Calculated properties

* Cs1 Pt2 Se3 [R-3m, rhombohedral]: r2SCAN+rVV10 calculated direct band gap 1.19 eV
* Br1 Cl3 Cs2 Zn1 [Pnma, orthorhombic]: HSEsol calculated direct band gap 5.76 eV, theoretical density 3.65 g/cm^3
* Pd1 S1 Se1 [Pc, monoclinic]: HSE06 calculated direct band gap 1.59 eV [observed: Pd1 S1 Se1 (alloy, Pbca): band gap 0.65 eV]
* Ba2 O6 Ta1 Tl1 [I4/m, tetragonal]: HSE06 calculated direct band gap 3.97 eV
* Rb2SnAs2 [Ibam]: HSE06 calculated direct band gap 1.75 eV, theoretical density 3.93 g/cm^3, signed distance to the hull of all other phases (positive above) -38 meV per atom
* AcAlF6 [P42/mcm]: HSE06 calculated direct band gap 9.36 eV
* MnVS2 [P63mc]: r2SCAN calculated direct band gap 0.96 eV
* Be1 In2 S4 [Fd-3m, cubic]: r2SCAN calculated direct band gap 1.74 eV
* ZnGaTiN3 [R3m]: r2SCAN calculated direct band gap 1.57 eV
* BeB2O4 [R-3]: HSE06 calculated direct band gap 9.66 eV, theoretical density 3.18 g/cm^3
* F2 H1 N1 Sr2 [P3m1, trigonal]: HSE06 calculated direct band gap 4.36 eV
* F1 Rb2 Sc1 Se2 [P-3m1, trigonal]: HSE06 calculated direct band gap 3.15 eV
* cubic perovskite RbVF3: HSE06 calculated direct band gap 4.36 eV
* B2 F1 Li3 O4 [P-1, triclinic]: HSE06 calculated direct band gap 7.46 eV
* B2 O7 Sr2 Zn2 [P-3, trigonal]: HSE06 calculated direct band gap 4.44 eV
* Sr2ScMoO6 [P-1]: r2SCAN+U calculated direct band gap 0.95 eV
* Ba1 Fe1 H8 [I-4m2, tetragonal], no spin: r2SCAN calculated direct band gap 2.67 eV
* F3 Tl1 Zn1 [Pm-3m, cubic]: HSE06 calculated direct band gap 5.24 eV, theoretical density 7.54 g/cm^3, signed distance to the hull of all other phases (positive above) 2 meV per atom
* CsAu2I3 [Cmcm]: HSE06 calculated direct band gap 2.56 eV
* F8 Mn3 [P-1, triclinic]: r2SCAN+U calculated direct band gap 1.06 eV
* Ag3 K1 S2 [C2/m, monoclinic]: HSE06 calculated direct band gap 1.22 eV
* strontium sulphate [I41/a, tetragonal]: r2SCAN calculated direct band gap 7.01 eV
* Fe2 O6 Ti1 [P3, trigonal]: r2SCAN calculated direct band gap 1.12 eV
* O6 Si1 Th1 Ti1 [Cm, monoclinic]: HSE06 calculated direct band gap 4.99 eV